Relaxed structures from a DFT study of Cu on Ta's site in LiTaO3 (R3c)

They can include metastable forms and reference structures, such as a clean host or a free molecule. Learned potentials proposed many of the starting structures, and made any amorphous part.

A periodic cell (CuLi16O48Ta15, charge +1, net moment 3 μB), relaxed in DD-RSH-CAM with forces of up to 0.12 eV/Å left:
80
Lattice="5.1374 -8.8982 0 -5.1374 -8.8982 0 -5.1374 -2.9661 -9.201" pbc="T T T"
Li -5.122 -11.924 -9.183
Li -2.58 -7.394 -9.155
Ta -5.141 -14.851 -8.478
Ta -7.726 -10.366 -8.46
Ta -2.594 -10.378 -8.475
Ta -5.124 -5.875 -8.491
O -4.235 -19.365 -7.593
O -4.564 -4.298 -7.628
O -4.105 -16.069 -7.47
O -6.778 -15.057 -7.528
O -1.613 -15.016 -7.529
O -4.582 -13.283 -7.515
O -1.656 -11.702 -7.529
O -4.227 -10.62 -7.505
O -7.07 -8.826 -7.511
O -1.988 -8.849 -7.511
O -4.12 -7.164 -7.494
O -6.778 -11.669 -7.422
Li -7.751 -13.402 -7.11
Li -2.667 -13.356 -7.016
Li -5.122 -8.883 -6.89
Li -0.015 -8.87 -6.86
Cu -0.083 -11.63 -6.567
Ta -2.495 -16.298 -6.198
Ta -5.168 -11.865 -6.177
Ta -2.574 -7.412 -6.187
O -0.584 -10.241 -5.299
O -3.535 -17.504 -5.179
O -2.988 -14.669 -5.231
O -6.216 -13.118 -5.163
O -3.499 -12.133 -5.208
O -5.744 -10.33 -5.204
O -3.566 -8.703 -5.203
O -6.031 -7.641 -5.213
O -0.939 -7.592 -5.232
O -3.163 -5.869 -5.187
O -0.131 -12.936 -5.101
O 1.005 -12.366 -5.085
Li -2.483 -10.425 -4.683
Li 0.042 -6.052 -4.596
Li -2.459 -19.034 -4.42
Li -5.043 -6.106 -4.422
Ta -0.043 -8.957 -3.973
Ta -5.1 -8.928 -3.872
Ta -2.743 -13.353 -3.767
Ta -2.503 -4.599 -3.769
O -1.931 -11.83 -2.97
O 1.021 -10.186 -2.956
O -2.042 -2.93 -2.991
O -1.623 -18.04 -2.94
O -1.553 -14.582 -2.929
O 0.975 -13.623 -2.852
O -4.298 -13.545 -2.879
O -4.126 -10.21 -2.892
O -1.634 -9.142 -2.933
O -4.537 -7.381 -2.902
O 0.581 -7.332 -2.936
O -1.587 -5.837 -2.815
Li 0.008 -11.882 -2.296
Li 2.547 -7.446 -2.349
Li -2.609 -7.511 -2.232
Li -0.077 -2.941 -2.195
Ta -2.543 -10.381 -1.595
Ta 2.524 -10.378 -1.596
Ta -0.005 -14.845 -1.542
Ta 0.004 -6.033 -1.501
O -0.956 -1.755 -0.694
O -1.029 -16.145 -0.616
O -0.617 -13.32 -0.582
O -3.564 -11.667 -0.621
O 1.545 -11.673 -0.613
O -0.931 -10.624 -0.624
O 1.934 -8.858 -0.63
O -3.139 -8.848 -0.629
O -3.497 -6.164 -0.614
O 1.654 -6.147 -0.612
O -0.594 -4.438 -0.614
O -0.977 -7.286 -0.535
Li -5.14 -8.942 -0.08
Li -2.52 -4.436 -0.007

A periodic cell (CuLi16O48Ta15, net moment 2 μB), relaxed in DD-RSH-CAM with forces of up to 0.19 eV/Å left:
80
Lattice="5.1374 -8.8982 0 -5.1374 -8.8982 0 -5.1374 -2.9661 -9.201" pbc="T T T"
Li -7.695 -7.424 -9.164
Li 0.013 -11.859 -9.085
Ta -5.124 -14.817 -8.488
Ta -7.758 -10.388 -8.463
Ta -2.546 -10.428 -8.461
Ta -5.127 -5.893 -8.448
O -4.226 -19.521 -7.52
O -4.11 -16.118 -7.53
O -6.749 -15.1 -7.524
O -1.618 -15.065 -7.503
O -4.546 -13.303 -7.506
O -6.728 -11.68 -7.502
O -1.555 -11.707 -7.534
O -4.201 -10.619 -7.519
O -7.109 -8.856 -7.508
O -1.933 -8.898 -7.486
O -4.11 -7.221 -7.505
O -4.504 -4.406 -7.5
Li -5.073 -17.765 -7.022
Li -7.703 -13.421 -6.979
Li -5.156 -8.9 -6.901
Li -2.49 -13.335 -6.835
Cu -0.065 -11.908 -6.356
Ta -2.567 -16.314 -6.183
Ta -5.154 -11.84 -6.195
Ta -2.57 -7.44 -6.193
O -3.613 -17.616 -5.231
O -3.199 -14.8 -5.22
O -6.236 -13.112 -5.231
O -1.061 -13.137 -5.229
O -3.579 -12.1 -5.182
O -0.729 -10.471 -5.192
O -5.762 -10.315 -5.23
O -3.594 -8.708 -5.216
O -0.939 -7.725 -5.21
O -6.088 -7.633 -5.204
O -3.142 -5.883 -5.231
O -3.592 -3.092 -5.165
Li 0.006 -14.735 -4.678
Li -2.575 -19.212 -4.564
Li -2.675 -10.406 -4.558
Li -5.059 -14.754 -4.537
Ta -2.487 -13.338 -3.945
Ta -5.137 -8.878 -3.879
Ta 0.037 -8.834 -3.834
Ta -2.524 -4.517 -3.833
O 1.02 -10.222 -2.96
O -1.632 -18.038 -2.928
O -1.539 -14.639 -2.913
O -4.189 -13.62 -2.926
O 0.947 -13.569 -2.942
O -1.963 -11.807 -2.915
O -4.111 -10.177 -2.929
O -1.592 -9.125 -2.9
O -4.51 -7.375 -2.905
O 0.665 -7.391 -2.87
O -1.538 -5.789 -2.907
O -1.942 -2.957 -2.898
Li -5.088 -11.894 -2.307
Li 0.002 -11.872 -2.284
Li -2.525 -16.302 -2.247
Li -2.545 -7.446 -2.205
Ta -0.008 -14.834 -1.589
Ta -2.563 -10.382 -1.584
Ta 2.589 -10.395 -1.583
Ta 0.048 -5.89 -1.528
O -1.018 -16.112 -0.618
O -0.597 -13.294 -0.632
O -3.579 -11.659 -0.605
O 1.559 -11.668 -0.617
O -0.941 -10.611 -0.609
O 1.964 -8.857 -0.635
O -3.164 -8.839 -0.635
O -1.004 -7.199 -0.598
O -3.518 -6.154 -0.609
O 1.654 -6.143 -0.576
O -0.605 -4.39 -0.599
O -0.944 -1.712 -0.604
Li -2.544 -13.341 0
Li -0.016 -8.869 -0.002

A periodic cell (CuLi16O48Ta15, charge -1, net moment 1 μB), relaxed in DD-RSH-CAM with forces of up to 0.18 eV/Å left:
80
Lattice="5.1374 -8.8982 0 -5.1374 -8.8982 0 -5.1374 -2.9661 -9.201" pbc="T T T"
Li -5.146 -11.843 -9.179
Li -7.652 -7.431 -9.167
Li -2.575 -7.408 -9.159
Li 0.013 -11.876 -9.074
Ta -5.125 -14.837 -8.491
Ta -7.775 -10.385 -8.47
Ta -2.539 -10.416 -8.458
Ta -5.132 -5.883 -8.46
O -4.229 -19.509 -7.521
O -4.128 -16.111 -7.483
O -6.763 -15.081 -7.508
O -1.619 -15.053 -7.507
O -4.559 -13.302 -7.487
O -6.742 -11.66 -7.482
O -1.569 -11.681 -7.486
O -4.205 -10.619 -7.52
O -1.963 -8.88 -7.481
O -7.107 -8.841 -7.518
O -4.117 -7.209 -7.497
O -4.54 -4.388 -7.49
Li -7.731 -13.408 -6.998
Li -2.518 -13.328 -6.851
Li -5.144 -8.886 -6.883
Li -0.008 -8.995 -6.831
Cu -0.065 -11.837 -6.306
Ta -2.555 -16.321 -6.192
Ta -5.156 -11.843 -6.195
Ta -2.567 -7.416 -6.186
O -3.565 -17.58 -5.196
O -3.165 -14.769 -5.233
O -6.229 -13.111 -5.211
O -3.564 -12.094 -5.196
O -5.746 -10.309 -5.223
O -3.573 -8.697 -5.197
O -6.073 -7.626 -5.209
O -0.942 -7.644 -5.198
O -3.166 -5.858 -5.231
O -3.537 -3.058 -5.17
O -0.998 -13.063 -5.107
O -0.571 -10.377 -5.122
Li 0.012 -14.743 -4.684
Li -2.538 -10.415 -4.641
Li -2.526 -19.159 -4.52
Li 0.072 -5.971 -4.535
Ta -2.542 -13.353 -3.931
Ta -5.121 -8.887 -3.854
Ta -0.019 -8.94 -3.916
Ta -2.517 -4.52 -3.825
Li -0.137 -11.845 -3.456
O 0.926 -13.558 -2.973
O -1.628 -18.046 -2.926
O -1.569 -14.632 -2.885
O -4.21 -13.61 -2.932
O -2.004 -11.8 -2.912
O -4.129 -10.167 -2.884
O 1.048 -10.217 -2.934
O -1.61 -9.121 -2.874
O -4.522 -7.363 -2.895
O 0.619 -7.392 -2.898
O -1.573 -5.797 -2.881
O -1.947 -2.967 -2.874
Li 2.566 -7.445 -2.292
Li -2.576 -7.459 -2.207
Li 0.035 -2.992 -2.238
Ta -0.026 -14.798 -1.581
Ta -2.527 -10.389 -1.569
Ta 2.546 -10.417 -1.571
Ta 0.05 -5.956 -1.552
O -1.009 -16.109 -0.603
O -0.626 -13.325 -0.557
O -3.567 -11.654 -0.584
O 1.967 -8.866 -0.614
O -3.172 -8.834 -0.62
O -1.005 -7.213 -0.58
O 1.655 -6.16 -0.585
O -3.519 -6.138 -0.619
O -0.575 -4.409 -0.61
O -0.94 -1.719 -0.614
O 1.602 -11.675 -0.53
O -0.96 -10.572 -0.534

A periodic cell (CuLi16O48Ta15, charge -2, net moment 2 μB), relaxed in DD-RSH-CAM with forces of up to 0.11 eV/Å left:
80
Lattice="5.1374 -8.8982 0 -5.1374 -8.8982 0 -5.1374 -2.9661 -9.201" pbc="T T T"
Li -5.141 -11.819 -9.171
Li -7.663 -7.432 -9.183
Li -2.6 -7.435 -9.174
Li 0.003 -11.876 -9.009
Ta -5.139 -14.829 -8.489
Ta -7.754 -10.393 -8.464
Ta -2.536 -10.412 -8.465
Ta -5.126 -5.886 -8.461
O -4.187 -19.524 -7.483
O -4.128 -16.109 -7.483
O -6.759 -15.057 -7.49
O -1.61 -15.05 -7.491
O -4.528 -13.306 -7.49
O -6.702 -11.658 -7.493
O -1.541 -11.655 -7.488
O -4.195 -10.618 -7.514
O -1.958 -8.867 -7.495
O -7.1 -8.843 -7.517
O -4.118 -7.221 -7.513
O -4.536 -4.401 -7.491
Li -5.135 -8.899 -6.896
Li -2.653 -4.392 -6.855
Li -2.46 -13.301 -6.83
Li -0.019 -9.027 -6.815
Ta -2.572 -16.316 -6.185
Ta -5.138 -11.864 -6.186
Cu 0.001 -11.861 -6.249
Ta -2.567 -7.413 -6.186
O -3.565 -17.598 -5.204
O -3.174 -14.779 -5.215
O -6.159 -13.149 -5.213
O -3.526 -12.077 -5.203
O -5.752 -10.334 -5.214
O -3.579 -8.707 -5.209
O -6.08 -7.634 -5.205
O -0.944 -7.648 -5.207
O -3.186 -5.903 -5.212
O -1.003 -13.1 -5.123
O -0.571 -10.368 -5.124
O -3.572 -3.207 -5.109
Li -2.532 -10.406 -4.659
Li -5.136 -5.879 -4.691
Li 2.534 -10.4 -4.649
Li 0.002 -5.933 -4.526
Ta -2.526 -13.338 -3.915
Ta -5.139 -8.895 -3.855
Ta -0.018 -8.939 -3.91
Ta -2.599 -4.41 -3.917
Li 0.008 -11.866 -3.608
O -1.621 -18.027 -2.898
O -1.573 -14.635 -2.874
O -4.186 -13.575 -2.917
O 0.934 -13.595 -2.909
O -1.966 -11.795 -2.918
O -4.124 -10.176 -2.894
O 1.033 -10.189 -2.909
O -1.619 -9.106 -2.872
O -4.529 -7.377 -2.894
O 0.611 -7.375 -2.92
O -1.558 -5.731 -2.919
O -1.946 -2.931 -2.879
Li -2.562 -7.389 -2.263
Li 2.546 -7.415 -2.263
Li 0.017 -2.982 -2.242
Ta -0.019 -14.793 -1.575
Ta -2.528 -10.385 -1.574
Ta 2.546 -10.413 -1.573
Ta 0 -5.93 -1.599
O -1.017 -16.114 -0.603
O -3.571 -11.664 -0.605
O -3.177 -8.855 -0.599
O 1.958 -8.868 -0.604
O -1.026 -7.205 -0.609
O -3.526 -6.153 -0.599
O 1.617 -6.174 -0.604
O -0.596 -4.398 -0.614
O -0.946 -1.712 -0.599
O -0.635 -13.336 -0.536
O 1.6 -11.675 -0.531
O -0.963 -10.569 -0.53

A periodic cell (CuLi16O48Ta15, charge -3, net moment 1 μB), relaxed in DD-RSH-CAM:
80
Lattice="5.1374 -8.8982 0 -5.1374 -8.8982 0 -5.1374 -2.9661 -9.201" pbc="T T T"
Li -5.149 -11.812 -9.183
Li -2.601 -7.456 -9.182
Li -7.652 -7.429 -9.183
Li 0.015 -11.9 -8.977
Ta -5.14 -14.829 -8.483
Ta -7.752 -10.386 -8.469
Ta -2.537 -10.418 -8.463
Ta -5.11 -5.927 -8.488
O -1.576 -11.703 -7.554
O -4.407 -4.483 -7.639
O -4.186 -19.477 -7.532
O -4.124 -16.11 -7.484
O -6.757 -15.067 -7.489
O -1.599 -15.057 -7.483
O -4.529 -13.308 -7.486
O -6.698 -11.653 -7.488
O -4.203 -10.616 -7.511
O -1.948 -8.878 -7.48
O -7.089 -8.835 -7.515
O -4.107 -7.27 -7.526
Li -5.134 -8.902 -6.907
Li -2.427 -13.312 -6.817
Li -0.026 -9.046 -6.789
Li -2.667 -4.363 -6.829
Cu 0 -11.882 -6.271
Ta -2.575 -16.309 -6.182
Ta -5.137 -11.869 -6.183
Ta -2.561 -7.409 -6.177
O -3.574 -17.594 -5.206
O -3.185 -14.783 -5.21
O -6.15 -13.155 -5.208
O -3.527 -12.074 -5.2
O -5.752 -10.331 -5.209
O -3.579 -8.702 -5.197
O -6.081 -7.636 -5.196
O -0.948 -7.592 -5.186
O -3.2 -5.897 -5.219
O -1.028 -13.154 -5.095
O -0.676 -10.247 -5.05
O -3.523 -3.202 -5.084
Li 0.002 -14.782 -4.655
Li 2.52 -10.392 -4.652
Li -2.561 -10.391 -4.627
Li 0.005 -5.916 -4.498
Ta -2.515 -13.339 -3.911
Ta -5.144 -8.89 -3.853
Ta -0.045 -8.93 -3.898
Ta -2.603 -4.399 -3.912
Li -0.008 -11.838 -3.685
O -1.618 -18.024 -2.892
O -4.205 -13.562 -2.925
O 0.924 -13.598 -2.912
O -1.958 -11.777 -2.93
O -4.118 -10.171 -2.901
O 1.037 -10.183 -2.913
O -4.531 -7.372 -2.895
O 0.638 -7.336 -2.919
O -1.557 -5.746 -2.922
O -1.938 -2.935 -2.863
O -1.584 -14.638 -2.846
O -1.616 -9.065 -2.803
Li -2.552 -7.372 -2.237
Li 2.529 -7.408 -2.24
Li 0.024 -2.996 -2.249
Ta -0.017 -14.796 -1.57
Ta -2.531 -10.386 -1.568
Ta 2.544 -10.412 -1.571
Ta 0.007 -5.942 -1.621
O -3.566 -11.718 -0.668
O -1.011 -16.117 -0.602
O -3.184 -8.861 -0.595
O 1.941 -8.858 -0.624
O -1.018 -7.213 -0.616
O 1.626 -6.17 -0.609
O -3.508 -6.143 -0.619
O -0.615 -4.409 -0.638
O -0.952 -1.725 -0.611
O -0.633 -13.337 -0.529
O 1.592 -11.676 -0.531
O -0.965 -10.575 -0.519

A periodic cell (CuLi16O48Ta15, charge -4), relaxed in DD-RSH-CAM with forces of up to 0.14 eV/Å left:
80
Lattice="5.1374 -8.8982 0 -5.1374 -8.8982 0 -5.1374 -2.9661 -9.201" pbc="T T T"
Li -5.156 -11.8 -9.193
Li -2.609 -7.461 -9.188
Li -7.641 -7.424 -9.186
Li -0.004 -11.858 -8.885
Ta -5.14 -14.828 -8.476
Ta -7.737 -10.366 -8.482
Ta -2.568 -10.411 -8.478
Ta -5.107 -5.908 -8.481
O -4.204 -19.35 -7.663
O -1.684 -11.754 -7.663
O -4.387 -4.479 -7.653
O -4.124 -16.108 -7.482
O -6.755 -15.062 -7.481
O -1.599 -15.054 -7.47
O -4.531 -13.304 -7.487
O -6.713 -11.648 -7.466
O -4.237 -10.601 -7.521
O -1.96 -8.877 -7.475
O -7.066 -8.82 -7.522
O -4.108 -7.265 -7.521
Li -5.139 -8.896 -6.912
Li -2.366 -13.297 -6.789
Li -0.056 -9.083 -6.788
Li -2.708 -4.304 -6.776
Cu 0.002 -11.844 -6.263
Ta -2.582 -16.302 -6.18
Ta -5.138 -11.883 -6.18
Ta -2.556 -7.405 -6.177
O -3.569 -17.612 -5.212
O -3.226 -14.813 -5.191
O -6.108 -13.177 -5.189
O -3.515 -12.075 -5.206
O -5.744 -10.339 -5.198
O -3.578 -8.7 -5.193
O -6.087 -7.642 -5.191
O -0.945 -7.601 -5.188
O -3.192 -5.895 -5.213
O -1.061 -13.284 -5.055
O -0.7 -10.245 -5.042
O -3.38 -3.171 -5.048
Li -2.587 -19.274 -4.639
Li -2.56 -10.398 -4.631
Li -5.119 -5.907 -4.649
Li 0 -5.929 -4.473
Ta -2.511 -13.351 -3.903
Ta -5.14 -8.895 -3.856
Ta -0.029 -8.944 -3.903
Ta -2.593 -4.392 -3.895
Li 0.004 -11.858 -3.787
O -1.617 -18.037 -2.899
O -4.242 -13.566 -2.927
O 0.91 -13.593 -2.932
O -1.962 -11.781 -2.932
O -4.118 -10.172 -2.898
O 1.05 -10.21 -2.931
O -4.538 -7.369 -2.902
O 0.646 -7.345 -2.924
O -1.546 -5.788 -2.927
O -1.613 -14.646 -2.794
O -1.606 -9.074 -2.797
O -1.91 -2.965 -2.798
Li -2.533 -7.365 -2.228
Li 2.512 -7.403 -2.223
Li 0.028 -3.007 -2.23
Ta -0.016 -14.796 -1.566
Ta -2.528 -10.381 -1.568
Ta 2.544 -10.41 -1.565
Ta -0.001 -5.929 -1.637
O -3.568 -11.726 -0.675
O 1.901 -8.84 -0.678
O -3.472 -6.115 -0.676
O -1.012 -16.107 -0.605
O -3.172 -8.862 -0.603
O -1.011 -7.227 -0.632
O 1.626 -6.158 -0.63
O -0.62 -4.411 -0.628
O -0.956 -1.717 -0.599
O -0.628 -13.333 -0.52
O 1.592 -11.67 -0.518
O -0.963 -10.578 -0.515

A periodic cell (CuLi16O48Ta15), relaxed in DD-RSH-CAM with forces of up to 0.19 eV/Å left:
80
Lattice="5.1374 -8.8982 0 -5.1374 -8.8982 0 -5.1374 -2.9661 -9.201" pbc="T T T"
Li -5.128 -11.874 -9.176
Li -7.697 -7.432 -9.18
Li -2.565 -7.428 -9.177
Li 0.005 -11.875 -9.015
Ta -5.137 -14.843 -8.463
Ta -7.745 -10.404 -8.456
Ta -2.537 -10.426 -8.455
Ta -5.125 -5.901 -8.451
O -4.208 -19.556 -7.494
O -4.12 -16.12 -7.489
O -6.755 -15.074 -7.497
O -1.61 -15.073 -7.517
O -4.53 -13.312 -7.5
O -6.693 -11.666 -7.51
O -1.513 -11.676 -7.488
O -4.182 -10.632 -7.508
O -7.103 -8.862 -7.512
O -1.964 -8.87 -7.522
O -4.117 -7.219 -7.502
O -4.544 -4.382 -7.489
Li -5.135 -8.912 -6.879
Li -2.441 -13.324 -6.834
Li -0.032 -9.039 -6.832
Li -2.66 -4.377 -6.836
Ta -2.554 -16.33 -6.189
Ta -5.138 -11.867 -6.188
Cu 0.005 -11.872 -6.244
Ta -2.57 -7.441 -6.189
O -0.948 -13.112 -5.288
O -0.594 -10.425 -5.296
O -3.583 -3.177 -5.286
O -3.563 -17.603 -5.191
O -3.1 -14.757 -5.229
O -6.208 -13.123 -5.221
O -3.526 -12.098 -5.191
O -5.744 -10.338 -5.222
O -3.579 -8.722 -5.215
O -6.069 -7.654 -5.215
O -0.94 -7.733 -5.225
O -3.167 -5.914 -5.198
Li -2.536 -10.425 -4.654
Li -5.118 -5.907 -4.661
Li 2.539 -10.396 -4.648
Li 0.005 -5.945 -4.573
Ta -2.575 -13.321 -3.869
Ta -5.136 -8.91 -3.871
Ta 0.039 -8.919 -3.866
Ta -2.597 -4.486 -3.87
O -1.983 -2.923 -2.951
O -1.621 -18.031 -2.904
O -1.537 -14.624 -2.939
O -4.172 -13.592 -2.92
O 0.938 -13.58 -2.898
O -1.943 -11.823 -2.902
O -4.126 -10.197 -2.897
O 1.015 -10.205 -2.893
O -1.611 -9.164 -2.947
O -4.518 -7.381 -2.907
O 0.601 -7.389 -2.924
O -1.557 -5.725 -2.913
Li 0.002 -11.878 -2.281
Li -2.564 -7.44 -2.291
Li 2.576 -7.421 -2.289
Li -0.01 -2.979 -2.292
Ta -0.006 -14.844 -1.576
Ta -2.562 -10.388 -1.575
Ta 2.581 -10.404 -1.574
Ta 0.004 -5.941 -1.531
O -1.023 -16.127 -0.613
O -0.608 -13.311 -0.611
O -3.564 -11.663 -0.584
O 1.565 -11.685 -0.604
O -0.938 -10.615 -0.604
O 1.974 -8.879 -0.594
O -3.158 -8.849 -0.62
O -1.019 -7.218 -0.609
O -3.53 -6.169 -0.585
O 1.624 -6.187 -0.61
O -0.588 -4.407 -0.619
O -0.934 -1.734 -0.611

A periodic cell (CuLi16O48Ta15, net moment 4 μB), relaxed in DD-RSH-CAM with forces of up to 0.11 eV/Å left:
80
Lattice="5.1374 -8.8982 0 -5.1374 -8.8982 0 -5.1374 -2.9661 -9.201" pbc="T T T"
Li -5.129 -11.901 -9.194
Li -2.573 -7.43 -9.161
Li 0.01 -11.891 -9.071
Ta -5.132 -14.862 -8.487
Ta -7.754 -10.394 -8.456
Ta -5.117 -5.901 -8.459
Ta -2.542 -10.421 -8.445
O -4.225 -19.501 -7.54
O -4.111 -16.104 -7.494
O -6.765 -15.082 -7.532
O -1.615 -15.037 -7.512
O -4.562 -13.299 -7.528
O -6.745 -11.68 -7.465
O -1.565 -11.698 -7.488
O -4.197 -10.633 -7.506
O -1.959 -8.867 -7.501
O -7.096 -8.849 -7.517
O -4.114 -7.217 -7.497
O -4.523 -4.384 -7.513
Li -2.644 -13.336 -6.988
Li -2.586 -4.546 -7.001
Li -5.124 -8.896 -6.893
Li -0.028 -9.003 -6.821
Cu -0.003 -11.802 -6.347
Ta -2.531 -16.323 -6.194
Ta -5.154 -11.867 -6.187
Ta -2.56 -7.426 -6.18
O -3.551 -17.548 -5.181
O -3.078 -14.731 -5.24
O -6.202 -13.131 -5.198
O -0.863 -13.123 -5.162
O -3.522 -12.128 -5.22
O -5.737 -10.33 -5.221
O -0.566 -10.313 -5.225
O -3.563 -8.71 -5.201
O -6.049 -7.65 -5.222
O -0.941 -7.631 -5.209
O -3.16 -5.856 -5.238
O -3.551 -3.037 -5.187
Li -2.477 -10.443 -4.669
Li -5.062 -5.969 -4.57
Li -2.526 -19.183 -4.548
Li 0.025 -6.049 -4.533
Ta -0.026 -8.985 -3.936
Ta -5.119 -8.92 -3.877
Ta -2.655 -13.363 -3.833
Ta -2.527 -4.521 -3.828
O 0.92 -13.568 -2.964
O -1.623 -18.05 -2.934
O -1.584 -14.63 -2.894
O -4.237 -13.577 -2.902
O -1.947 -11.831 -2.947
O -4.133 -10.2 -2.894
O 1.032 -10.2 -2.908
O -1.63 -9.142 -2.911
O -4.529 -7.365 -2.929
O 0.581 -7.362 -2.924
O -1.589 -5.784 -2.863
O -1.96 -2.958 -2.898
Li -0.003 -11.875 -2.278
Li 2.527 -7.453 -2.302
Li -2.579 -7.472 -2.245
Li -0.028 -2.981 -2.194
Ta -0.013 -14.855 -1.582
Ta -2.559 -10.39 -1.59
Ta 2.576 -10.397 -1.581
Ta 0.017 -6.007 -1.525
O -1.006 -16.127 -0.604
O -0.598 -13.312 -0.622
O -3.566 -11.675 -0.606
O 1.565 -11.679 -0.604
O -0.936 -10.63 -0.626
O -3.155 -8.858 -0.621
O 1.978 -8.868 -0.61
O -0.999 -7.261 -0.565
O -3.511 -6.171 -0.627
O 1.643 -6.182 -0.595
O -0.584 -4.43 -0.603
O -0.931 -1.734 -0.627
Li -2.523 -4.46 0.001

A periodic cell (CuLi16O48Ta15, charge +4), relaxed in DD-RSH-CAM with forces of up to 0.14 eV/Å left:
80
Lattice="5.1374 -8.8982 0 -5.1374 -8.8982 0 -5.1374 -2.9661 -9.201" pbc="T T T"
Li -2.598 -7.391 -9.102
Li -2.554 -16.197 -9.013
Ta -5.155 -14.85 -8.546
Ta -7.482 -10.445 -8.481
Ta -2.574 -10.421 -8.475
Ta -5.133 -5.89 -8.49
O -4.248 -18.814 -8.306
O -1.517 -11.768 -7.593
O -4.495 -4.246 -7.646
O -1.573 -15.011 -7.455
O -4.62 -13.321 -7.468
O -4.211 -10.691 -7.497
O -7.04 -8.865 -7.483
O -1.96 -8.929 -7.465
O -4.082 -7.154 -7.486
O -4.069 -16.012 -7.449
O -6.697 -15.123 -7.447
O -6.86 -11.724 -7.313
Li -2.685 -13.402 -7.113
Li -5.135 -17.565 -7.013
Li -2.613 -4.585 -6.929
Li -5.103 -8.901 -6.839
Cu -0.072 -11.923 -6.611
Ta -2.494 -16.329 -6.159
Ta -2.595 -7.488 -6.186
Ta -5.154 -11.873 -6.148
Li -5.153 -14.871 -5.646
O -0.909 -7.751 -5.252
O -3.593 -17.589 -5.214
O -3.075 -14.716 -5.215
O -3.5 -12.135 -5.181
O 1.171 -12.065 -5.242
O -0.604 -10.818 -5.225
O -5.746 -10.353 -5.185
O -3.59 -8.726 -5.181
O -6.041 -7.645 -5.173
O -3.125 -5.899 -5.187
O -6.174 -13.181 -5.148
O -0.01 -11.875 -4.482
Li -2.586 -10.413 -4.509
Li 2.537 -10.359 -4.511
Li -4.904 -6.189 -4.502
Ta -2.88 -13.353 -3.778
Ta -5.157 -8.945 -3.849
Ta 0.081 -8.723 -3.807
Ta -2.464 -4.646 -3.765
O -1.573 -9.197 -2.988
O -2.054 -2.97 -2.967
O -1.629 -18.068 -2.897
O -1.646 -14.605 -2.949
O 0.955 -13.68 -2.88
O -2.022 -11.888 -2.926
O -4.107 -10.186 -2.87
O 1.038 -10.119 -2.924
O -4.557 -7.383 -2.877
O -4.381 -13.472 -2.775
O 0.672 -7.315 -2.799
O -1.636 -5.873 -2.7
Li 0.015 -11.845 -2.46
Li -2.641 -7.621 -2.416
Li 2.577 -7.539 -2.218
Li -0.099 -2.832 -2.242
Ta -0.219 -14.807 -1.696
Ta -2.536 -10.408 -1.582
Ta 2.534 -10.425 -1.596
Ta 0.011 -5.895 -1.444
O -1.147 -16.141 -0.718
O -3.067 -8.818 -0.653
O -0.934 -1.782 -0.684
O -0.664 -13.325 -0.598
O 1.564 -11.711 -0.591
O -3.552 -11.648 -0.562
O -0.903 -10.61 -0.621
O 1.956 -8.899 -0.592
O -0.924 -7.287 -0.507
O 1.605 -6.131 -0.504
O -0.647 -4.424 -0.487
O 1.361 -15.153 -0.282
Li -5.114 -8.886 -0.266
Li 0.141 -9.017 -0.022

A periodic cell (CuLi16O48Ta15, charge +4), relaxed in DD-RSH-CAM with forces of up to 0.25 eV/Å left:
80
Lattice="5.1374 -8.8982 0 -5.1374 -8.8982 0 -5.1374 -2.9661 -9.201" pbc="T T T"
Li -2.663 -16.295 -9.061
Li -2.57 -7.443 -9.111
Ta -5.187 -6.095 -8.603
Ta -5.151 -14.832 -8.53
Ta -7.481 -10.428 -8.48
Ta -2.581 -10.433 -8.469
O -4.251 -18.783 -8.303
O -1.532 -11.699 -7.614
O -4.305 -4.418 -7.556
O -4.058 -16.013 -7.45
O -4.606 -13.31 -7.471
O -4.246 -10.667 -7.507
O -7.037 -8.861 -7.486
O -1.985 -8.89 -7.514
O -4.109 -7.224 -7.5
O -6.679 -15.129 -7.42
O -1.533 -14.985 -7.428
O -6.843 -11.713 -7.33
Li -2.627 -13.357 -7.161
Li -5.172 -17.537 -7.056
Li -5.11 -8.919 -6.828
Li -2.443 -4.611 -6.848
Cu 0.035 -11.816 -6.63
Ta -5.143 -11.849 -6.159
Ta -2.612 -7.494 -6.187
Ta -2.497 -16.312 -6.143
Li -5.164 -14.887 -5.601
O -0.928 -7.815 -5.266
O -3.56 -17.56 -5.185
O -3.083 -14.702 -5.212
O -6.209 -13.159 -5.189
O -3.493 -12.107 -5.185
O -5.749 -10.348 -5.179
O -3.588 -8.742 -5.172
O -6.034 -7.641 -5.164
O -3.142 -5.9 -5.208
O 1.288 -12.01 -5.093
O -0.469 -10.646 -5.054
Li -2.557 -10.418 -4.497
Li 2.562 -10.363 -4.481
Li -4.916 -6.186 -4.496
O 0.041 -11.815 -4.447
Ta -2.886 -13.329 -3.783
Ta -5.155 -8.938 -3.848
Ta 0.047 -8.825 -3.835
Ta -2.5 -4.585 -3.793
O -1.641 -14.585 -2.976
O -1.616 -18.081 -2.877
O 0.951 -13.675 -2.862
O -2.039 -11.873 -2.916
O -4.116 -10.177 -2.854
O 1.055 -10.125 -2.875
O -1.591 -9.184 -2.917
O -4.563 -7.376 -2.868
O -2.004 -2.973 -2.916
O -4.395 -13.471 -2.8
O 0.647 -7.352 -2.841
O -1.66 -5.859 -2.777
Li 0.01 -11.841 -2.435
Li -2.649 -7.57 -2.419
Li -0.104 -2.814 -2.305
Li 2.555 -7.56 -2.228
Ta -0.238 -14.788 -1.704
Ta -2.569 -10.405 -1.552
Ta 2.548 -10.429 -1.568
Ta 0.012 -5.986 -1.56
O -1.176 -16.123 -0.74
O -0.665 -13.319 -0.59
O -3.578 -11.704 -0.582
O 1.561 -11.719 -0.582
O -0.927 -10.614 -0.598
O -3.148 -8.868 -0.562
O 1.943 -8.9 -0.597
O -0.982 -7.308 -0.569
O 1.563 -6.135 -0.566
O -0.913 -1.761 -0.626
O -0.724 -4.492 -0.532
Li -5.215 -8.824 -0.392
O 1.364 -15.145 -0.295
Li 0.122 -9.009 -0.043
